{"formula": "tetragonal MgSiAs2", "sg": "I-42d", "case": "lattice fixed to that of MgSiP2", "xc": "LDA", "theoretical minimum direct band gap [eV]": 0.751, "measured": "unstrained MgSiAs2 (I-42d): band gap 1.83 eV"}
{"formula": "2H-AlN", "xc": "HSE06@PBE", "theoretical minimum direct band gap [eV]": 5.726, "measured": "band gap 6.0 eV (wurtzite, 300 K)"}
{"formula": "monoclinic YNbO4", "sg": "P21", "case": "biaxially strained by -2.4% in the (100) plane, cell otherwise fixed", "xc": "GW (G0W0@PBE)", "theoretical minimum direct band gap [eV]": 3.853, "measured": "unstrained YNbO4 (monoclinic fergusonite, C2/c): band gap 4.55 eV (powder, UV-vis diffuse reflectance)"}
{"formula": "cubic ordered Ge0.5Sn2.5N4", "sg": "F-43m", "xc": "HSE06@PBE", "theoretical minimum direct band gap [eV]": 1.459}
{"formula": "In2AlPAs2", "sg": "P3m1", "xc": "HSE06", "theoretical minimum direct band gap [eV]": 1.174}
{"formula": "trigonal ordered Mg0.25Zn0.75O", "sg": "P3m1", "case": "under biaxial strain of +2.4% in the (0001) plane", "xc": "PBEsol", "theoretical minimum direct band gap [eV]": 1.056, "measured": "Mg0.25Zn0.75O (alloy, P63mc): band gap 3.83 eV (film, optical absorption)"}
{"formula": "trigonal GeSi2", "sg": "P3m1", "xc": "HSE06", "theoretical minimum direct band gap [eV]": 1.290}
{"formula": "cubic ordered Sr0.25Ca0.75F2", "sg": "Pm-3m", "case": "+3% uniaxial deformation along [111], cell otherwise fixed", "xc": "PBEsol", "theoretical minimum direct band gap [eV]": 6.835}
{"formula": "trigonal ordered ZnS0.5Se0.5", "sg": "P3m1", "case": "under biaxial strain of -4.5% in the (0001) plane", "xc": "HSE06@PBE", "theoretical minimum direct band gap [eV]": 2.383}
{"formula": "tetragonal Sr2TiSnO6", "sg": "P4/mmm", "case": "4 GPa", "xc": "WC", "theoretical minimum direct band gap [eV]": 3.132}
{"formula": "orthorhombic TiSiO4", "sg": "Cmmm", "xc": "HSE06", "theoretical minimum direct band gap [eV]": 2.695}
{"formula": "Rb2LiBiCl6", "sg": "P4/mmm", "xc": "GW (G0W0@PBE)", "theoretical minimum direct band gap [eV]": 2.707}
{"formula": "trigonal Ge2Y2O5", "sg": "P-3m1", "xc": "PBE", "theoretical minimum direct band gap [eV]": 0.902}
{"formula": "rutile (TiO2)", "case": "under biaxial strain of +1% in the (001) plane", "xc": "PBEsol", "theoretical minimum direct band gap [eV]": 1.850, "measured": "unstrained TiO2 (rutile, P42/mnm): smallest direct gap 3.2 eV"}
{"formula": "AgP2BiTe6", "case": "free-standing 2D crystal", "xc": "PBE", "theoretical minimum direct band gap [eV]": 0.686}
{"formula": "pyrite-type ZnSe2", "sg": "Pa-3", "case": "-2% uniaxial strain along [110]", "xc": "PBE+D4", "theoretical minimum direct band gap [eV]": 0.754}
{"formula": "BN", "case": "free-standing 2D crystal", "xc": "HSE06@PBE", "theoretical minimum direct band gap [eV]": 6.107}
{"formula": "monoclinic ordered Hf0.5Zr0.5Br4", "sg": "P2", "xc": "HSE06@PBE", "theoretical minimum direct band gap [eV]": 4.254}
{"formula": "cubic AlSb", "sg": "F-43m", "case": "under biaxial strain of +4.5% in the (111) plane", "xc": "PBE0", "theoretical minimum direct band gap [eV]": 1.993, "measured": "unstrained AlSb (F-43m): smallest direct gap 2.15 eV"}
{"formula": "half-Heusler HfPtGe", "xc": "HSEsol", "theoretical minimum direct band gap [eV]": 1.821}
{"formula": "PbSnCl4", "case": "free-standing 2D crystal, +2% uniaxial strain along the shortest lattice vector", "xc": "HSE06@PBE", "theoretical minimum direct band gap [eV]": 3.837}
{"formula": "Sc7InN8", "sg": "P2/m", "xc": "HSE06", "theoretical minimum direct band gap [eV]": 1.427}
{"formula": "2H-WSe2", "xc": "GW (G0W0@PBE)", "remark": "doubtful", "theoretical minimum direct band gap [eV]": 2.058, "measured": "smallest direct gap 1.62 eV (spectroscopic ellipsometry)"}
{"formula": "Mg3ZnO4", "sg": "Cmmm", "xc": "GW (G0W0@PBE)", "theoretical minimum direct band gap [eV]": 5.379}